Simulation summary

DFT (PBEsol) gives V substituting for Mn in theta-MnN [I4/mmm] (1 in 16) (remark: doubtful) a total spin magnetic moment of the cell of 1.61 Bohr magnetons.

DFT (r2SCAN) predicts that RhIrLaSb2 [P4/nmm] has an enthalpy of formation of -0.87 eV per atom.

DFT (PBEsol) gives TaNaN2 [I-42d] (remark: without LO-TO splitting) a highest-frequency Γ mode without LO–TO splitting of 970 cm^-1.

HSE06+D3(BJ) predicts that a substitutional Ge impurity at the Bi site (6-fold site) in laitakarite (Bi4Se3) (1/16 substitution) (remark: doubtful: it includes the strain energy of another functional's geometry) has a substitution energy E_sub of 0.36 eV.

rMS-RPBEl gives the (100) surface of NaLiTe [P4/nmm] (13.4 Å film) an ionisation energy of 4.54 eV.

HSEsol gives the Be2MgSe3 (010) surface [Cc] (slab thickness = 5.8 Å) an ionisation energy of 6.27 eV.

DFT (r2SCAN) gives PbAgDy [P6_3mc] a volume per atom of 25.2 Å^3/atom.

DFT (PBEsol) gives a neutral vacancy on the As sublattice (site 1 of 2) in Y8GeAs4S3 [R-3m] (32-atom supercell, referenced to the pure elements) an E_f of 3.56 eV.

hybrid DFT (HSE06) predicts that the In3Cu (010) surface [P2_1/m] (slab thickness = 15.8 Å) (remark: doubtful: it includes the strain energy of another functional's geometry) has a surface energy per unit area of 0.63 J/m².

DFT (r2SCAN) predicts that RbSbTe2 [R3m] has a directionally averaged hole effective mass (harmonic mean) of 0.944 mₑ.

DFT (PBEsol) predicts that SnTiPb2O6 [P4/mmm] has a mean high-frequency relative permittivity of 7.209, a zero-frequency electronic refractive index (directional average) of 2.685 and an optical birefringence (extraordinary minus ordinary) of 0.030.

TASK predicts that the neutral N interstitial in InNi4Y [F-43m] (24-atom supercell) has a density of electronic states g(E) within roughly 0.4 eV on either side of the Fermi level of 0.691 states/eV per atom.

hybrid DFT (HSE06) gives SnCoTi [Pnma] a density of electronic states g(E) within roughly 0.4 eV on either side of the Fermi level of 0.359 states/eV per atom.

hybrid DFT (HSE06) predicts that Bi substituting for S (site 1 of 2) in SrCa5S6 [C2/m] (1 in 18) has a unit-cell edge length a of 7.154 Å, a unit-cell parameter b of 12.35 Å, a lattice constant c of 7.076 Å, a mean distance between the dopant and its 6 nearest neighbours of 3.076 Å and a ΔV_atom/V_atom of 2.787 %.

SG4 gives Zn2AuAg3Pd4 [Amm2] a theoretical band gap of 0.00 eV.

In the lab, bulk PbSnS3 (orthorhombic, Pnma) shows a band gap of 1.05 eV. hybrid DFT (HSE06) gives the (010) surface of PbSnS3 [Pnma] (3.9 Å film) a theoretical smallest valence-to-conduction band gap at the same k-point of 3.251 eV.

DFT (PBEsol) gives a neutral vacancy on the Li sublattice in LiNaSiH6 [P312] (72-atom supercell, referenced to the pure elements) an E_f of 3.34 eV.

DFT (r2SCAN) predicts that a neutral Ru-on-Cu antisite in Cu2RuBa3O9 [P-3m1] (30-atom supercell) has a mean outward NN displacement Δr around the defect of -0.083 Å and a maximum displacement of a host atom from its unrelaxed position of 0.152 Å.

DFT (PBEsol) gives the (001) surface of LiRuO3 [Pnma] (5.0 Å film) an electron work function of 5.20 eV.

DFT (r2SCAN) gives AgPdO2 [P2/m] a unit-cell edge length a of 6.203 Å, a unit-cell parameter b of 3.025 Å, a lattice constant c of 6.348 Å, a ρ of 7.734 g/cc, an average nearest-neighbor distance ⟨d_NN⟩ of 2.048 Å and a β angle of the conventional unit cell of 117.4 deg.

DFT (r2SCAN) gives a substitutional F impurity at the O site (4-fold site) in Sc2Ba2O5 [Cm] (1/20 substitution) a total spin magnetic moment of the cell of 1 Bohr magnetons and a maximum spin magnetic moment on a single atom of 0.065 Bohr magnetons.

hybrid DFT (HSE06) predicts that a substitutional Hf impurity at the Zr site (14-fold site) in Ga4Zr5 [P6_3/mcm] (1/20 substitution) has a substitution energy E_sub of 0.20 eV.

DFT (PBEsol) gives NiPdPtCo [I-4m2] a polycrystalline longitudinal elastic wave velocity v_l of 5.244 km/s, a S-wave velocity of the polycrystalline material of 2.791 km/s and a θ_D from elastic constants of 397.3 K.

DFT (PBEsol) gives a (100) slab of Co3W (~8 Å slab cut parallel to {0001} of the hexagonal parent structure, with Ir occupying the outermost Co sites) an electron work function of 5.42 eV.

hybrid DFT (HSE06) gives a substitutional Al impurity at the Zn site (next to 2 Ni and 7 Zn) in Zn6Ni [Cmcm] (1/24 substitution) a substitution energy E_sub of -0.32 eV.

PET-MAD-S 1.6 (machine-learned potential) gives a neutral Nb-on-Al antisite in Nb6PtAl [Pm-3] (32-atom cell, from the pure elements) an E_f of 0.74 eV.

Measurements on FeS2 (Pnnm) find a bulk modulus of 146.5 GPa (powder, high-pressure X-ray diffraction). MACE-MPA-0 (machine-learned potential) gives orthorhombic FeS2 a compression modulus of 191 GPa.

DFT (r2SCAN) gives a substitutional Be impurity at the Al site (next to 1 N) in Al6C3N2 [R-3m] (1/24 substitution) a substitution energy E_sub of -0.05 eV.

DFT (r2SCAN) gives a substitutional Se impurity at the In site in wolframite-type VInO4 [P2/c] (1/8 substitution) a total spin magnetic moment of the cell of 1 Bohr magnetons and a maximum spin magnetic moment on a single atom of 0.745 Bohr magnetons.

hybrid DFT (HSE06) gives a substitutional H impurity at the O site (site 3 of 4) in mullite-type Al4Bi2O9 (1/18 substitution) (remark: doubtful: it includes the strain energy of another functional's geometry) a substitution energy E_sub of 6.11 eV.

AM05 predicts that the Al3CuRu2 (101) surface [P4/mmm] (slab thickness = 11.4 Å) has a density of electronic states g(E) within roughly 0.2 eV on either side of the Fermi level of 0.449 states/eV per atom.

r2SCAN+D3(BJ) predicts that the AgBaF6 (010) surface [C2/m] (slab thickness = 3.8 Å) has a surface energy per unit area of 0.32 J/m².